Computed values

Crystal, Symmetry, Case, Functional, Result, observed
magnesium telluride MgTe, Fm-3m, -, r2SCAN, theoretical band gap 0.96 eV, "MgTe (zincblende, F-43m): band gap 3.4 eV (direct, low temperature)"
palladium sulfide PdS2, Pnnm, -, r2SCAN, V/N 17.8 A^3/atom, PdS2 (Pbca): volume 18.99 Å³/atom (diffraction)
CsNbCl6, R-3m, -, LDA, theoretical band gap 2.02 eV, -
CaCu, P63/mmc, -, PBEsol, density 3.349 g/cm^3; average nearest-neighbour interatomic distance 2.691 Å; length of lattice vector a 4.126 Å; unit-cell edge length c 13.94 Å; ⟨d⟩ from the Ca site to its 6 NNs 3.000 Å, "CaCu (α, Pnma): density 3.52 g/cm³ (X-ray diffraction)"
titanium cobalt nickel silicide Ti2CoNiSi2, R3m, "+3% equibiaxial strain in (0001), other strain components zero", PBEsol+DMFT, maximum dynamically screened moment of a d shell in the paramagnetic state 0.127 μ_B; largest instantaneous d-shell magnetic moment 1.624 μ_B; quasi-particle mass in units of the bare band mass 1.147, -
Hf4Ni3, P6/mmm, -, LDA, heat of formation -0.32 eV atom⁻¹, -
alpha-Ga2O3, -, strained +2.25% in shear between [0001] and [11-20], PET-OMAD-S (machine-learned potential), strain energy per atom 1.250 meV per atom; σ_shear 1.807 GPa, -
magnesium tungsten nitride Mg3WN4, C2/m, -, HSE06, minimum distance from W to its nearest neighbors 1.866 Å; largest W–ligand distance in the first coordination shell 1.889 Å, -
HfZr2Ag, P4/mmm, +1% biaxial strain in the (110) plane, PBEsol, electronic DOS in a window of about ±0.2 eV centered on the Fermi energy 0.785 states/eV per atom; mean Fermi velocity ⟨vF⟩ 2.777 10⁵ m/s; strain energy per atom 1.378 meV per atom; mean in-plane stress (negative in compression) 1.247 GPa, -
AlGa3N2P2, Pm, -, LDA, theoretical minimum vertical band gap 0.248 eV, -
SiSe2, P-3m1, -, r2SCAN+D3(BJ), reciprocal of the direction-averaged inverse hole effective mass 0.369 mₑ, -
TaW3Cu2 intermetallic, Cmmm, "under uniaxial strain of +3% in the [010] direction, other dimensions fixed", r2SCAN, electronic DOS in a window of about ±0.2 eV centered on the Fermi energy 0.702 states/eV per atom; tension-positive uniaxial stress 10.33 GPa, -
Sr10N4SeS3, P1, "-3% equibiaxial strain in (010), other strain components zero", HSE06, theoretical minimum vertical band gap 1.832 eV; reciprocal of the direction-averaged inverse hole effective mass 1.859 mₑ; strain energy per atom 19.19 meV per atom; mean in-plane stress (negative in compression) -4.284 GPa, -
Mn2Au3 intermetallic, I4/mmm, (001)-plane biaxial strain: +3%, PBEsol, (001) out-of-plane strain -2.822 %, -
titanium platinum selenide TiPt2Se6, C2/m, keeping the ZrPt2Se6 lattice, LDA, theoretical band gap 0.19 eV, -
CsHBr2, I4/mcm, strained +2.25% in shear between [110] and [001], LDA, average electron effective mass 0.35 mₑ, -